## InAlTe3 in R-3, (0001) surface, 13.0 Å film
PET-MAD-S 1.6 (machine-learned potential) results
surface energy: 0.01 J/m2

## HfTi3O8 in Immm, niobium-for-titanium substitution (NbTi) (site 2 of 2), 1 in 9
PW91 results
calculated widest gap near the Fermi level: 2.128 eV
calculated gap between filled and empty levels: 0.000 eV

## In2GaAlAsP3 in Cm
DFT-PBEsol results
mean distance from As to its 4 nearest neighbours: 2.496 Å
mean distance from P to its 4 nearest neighbours: 2.470 Å

## zincblende GaP, (1 1 0) facet, 3.8 Å film
PET-OMat-S (machine-learned potential) results
surface energy: 0.58 J/m2
lab value: surface energy = 1.9 J/m² (zinc-blende, (110) face)

## tetragonal HfO2
MACE-MPA-0+D3(BJ) (machine-learned potential) results
volume: 11.0 Å³/atom
lab value: HfO2 (P21/c): volume = 11.53 Å³/atom (diffraction)

## TiAgAl2 in P4/mmm, neutral silver vacancy defect (VAg), 32-atom cell, from the pure elements
DFT-PBEsol results
formation energy: 0.66 eV

## half-Heusler MnCoSb in F-43m, (1 1 0) facet, 10.3 Å film
DFT-PBE results
mean distance to the nearest neighbour: 2.466 Å
distance between the film's outermost nuclei: 8.584 Å
shortest distance between two atoms: 2.320 Å

## hcp Ag in P63/mmc, neutral Ag interstitial, 36-atom cell, from the pure elements
SCC-DFTB (tight binding) results
formation energy: 1.59 eV

## MgGeN2 in P3m1, (11-20) surface, 9.7 Å film
PBE+D3(BJ) results
remark: doubtful: it includes the strain energy of another functional's geometry
surface energy: 1.44 J/m2

## A-type Y2O3, lanthanum-for-yttrium substitution (LaY), 1 in 18
PET-OMAD-S+D3(BJ) (machine-learned potential) results
substitution energy: 2.72 eV

## Cs3Cd2PbF9 in P-3m1
PET-MAD-S 1.6+D3(BJ) (machine-learned potential) results
shear modulus (Hill average): 23.53 GPa
Young's modulus (Hill average): 62.03 GPa
highest zone-centre vibration of the computed cell: 462.9 cm⁻¹
energy of mixing from CsPbF3 and CsCdF3 in the Pm-3m structure: -2.991 meV/atom
Poisson's ratio (Hill average): 0.318
longitudinal speed of sound in a polycrystal: 3.892 km/s

## AuAgSn2, (10-10)-oriented slab, about 7 Å thick, with Si for the outermost Sn
DFT (LDA) results
density of states within about 0.2 eV of the Fermi level: 0.362 states/eV per atom

## Rb3As5O9 in P31m, neutral oxygen vacancy defect (VO) (2-fold site), 34-atom cell, from the pure elements
SevenNet-0 (machine-learned potential) results
formation energy: 3.14 eV

## Mg3ZnS4 in Cmmm, neutral magnesium vacancy defect (VMg) (site 2 of 2), 32-atom cell
DFT-PBEsol results
mean outward shift of the defect site's first shell of neighbours: 0.046 Å
largest shift of a host atom: 0.133 Å

## TiPtNiAl3 in Amm2
DFT-PBEsol results
lattice constant a: 3.685 Å
lattice constant b: 3.880 Å
lattice constant c: 11.70 Å
density: 7.593 g/cm³
mean distance to the nearest neighbour: 2.632 Å
shortest distance between two atoms: 2.609 Å

## MoSeTe in Pnma, ultrathin sheet, 3 layers
DFT (LDA) results
electron affinity: 4.17 eV